At the optB86b-vdW level, a (111) film of W (thickness ~7 Å, Fe replacing the outermost W atoms) shows a work function φ of 4.62 eV.
According to DFT-r2SCAN, LiF has a mean electronic dielectric constant ε∞ of 1.992, a directionally averaged long-wavelength refractive index of 1.411 and a signed birefringence (nε − nω) of 0.000. Measurements on LiF (Fm-3m) find an electronic permittivity of 1.92 (rocksalt, long-wavelength electronic) and a refractive index of 1.3915 (at 589 nm).
According to DFT-PBEsol, a sheet of Hf2Sn2TeS3Se4 (remark: doubtful: it includes the strain energy of another functional's geometry) has a mixing enthalpy ΔH_mix with respect to HfSnS2Se2 and HfSnTe2Se2 in the same 2D structure of 3.083 meV atom⁻¹.
According to DFT-PBEsol, a neutral Se-on-Pb antisite (next to 4 S and 2 Se) in Pb2SSe (P4/mmm) (32-atom cell) (remark: doubtful: the moment doesn't fit the electron count, so bands are partly filled on this k-mesh) has a cell spin magnetic moment of 0.808 μ_B and a largest atomic spin magnetic moment of 0.260 μ_B.
According to PBE+D3(BJ), a sheet of vulcanite (CuTe) (Pmmn) (2L) has a ⟨dNN⟩ of 2.591 Å, a vertical distance between the top and bottom atoms of 10.71 Å and an avg. interlayer spacing of 6.806 Å.
According to DFT-PBEsol, the (11-20) surface of CaMg2Bi2 (P-3m1) (4.7 Å thick layer) has an IP of 4.54 eV.
According to PBE+D3(BJ), Sn substituting for As in Li4Zn4AsP3 (P-43m) (1 in 4) (remark: doubtful: it includes the strain energy of another functional's geometry) has a substitutional energy of 2.05 eV.
According to PET-OMat-S (machine-learned potential), the neutral Al_{Cu} defect in NiCuAl (P3m1) (27 atoms per supercell, pure elements as reference) has a ΔEf of -0.67 eV.
According to DFT-PBE, the (0 1 0) surface of TaWO4 (Cmmm) (3.5 Å thick layer) has a surface formation energy of 1.32 J/m^2.
According to DFT-r2SCAN, the Ti_{Mo} defect in CrMoCN (P3m1) (1 out of 9) (remark: doubtful) has a density of states within about 0.4 eV of the Fermi energy of 0.434 states/eV per atom.
According to PBEsol+D3, the (11-20) surface of GaAlO3 (R3c) (9.9 Å thick layer) has an IP of 7.08 eV.
At the PET-MAD-S 1.6+D3(BJ) (machine-learned potential) level, a sheet of antimonselite (Sb2Se3) (2L) shows a cleavage energy of 0.43 J/m^2.